Simulation summary

When MnB2 [P6/mmm] (at 5 GPa) is calculated with DFT-LDA, the density of states within about 0.4 eV of the Fermi energy is 0.319 states/eV per atom and the maximum spin magnetic moment on a single atom is 1.912 μB. When MnB2 (P6/mmm) at ambient pressure is measured, the ordered moment is 2.6 μB (powder, for Mn, neutron diffraction).

We ran DFT (PBEsol) on Nb3MoRu4 [Pmmm] (at 5 GPa) and found that its V/N is 15 Å³ per atom.

We ran DFT (PBEsol) on monoclinic Cu2GeS3 (-1% biaxial strain in the (001) plane) and found that its lattice constant a is 6.320 Å, its length of lattice vector b is 11.02 Å, its c-axis lattice parameter is 6.453 Å, its density ρ is 4.623 g/cm³, its mean NN distance is 2.230 Å and its smallest first-neighbour distance of sulfur is 2.211 Å. Experiment gives Cu2GeS3 (Cc) a = 6.439, b = 11.316, c = 6.416 Å (powder XRD, on the paper's own axes). Experiment gives unstrained Cu2GeS3 (Cc) a density of 4.36 g/cm³.

We ran DFT (PBE) on Tl6Sb5Bi [P-4m2] (on the lattice of In6Sb5Bi) and found that its mean NN distance is 2.885 Å and its average of the 4 shortest interatomic distances from the Tl site is 2.891 Å.

We ran PET-MAD-S 1.6 (machine-learned potential) on ordered Mg0.25Zn0.75O [P3m1] (-1.5% biaxial strain in the (0001) plane) and found that its V/N is 12 Å³ per atom.

When Sr2AgO4 [I4/mmm] (+1% uniaxial strain along [100]) is calculated with DFT (PBE), the V/N is 15 Å³ per atom.

When Cd3CTe [Pmmm] (at 2 GPa) is calculated with PET-OMAD-S (machine-learned potential), the V/N is 21 Å³ per atom.

We ran DFT (PBEsol) on Fe7Co [P-6m2] and found that its theoretical band-gap energy is 0.0 eV.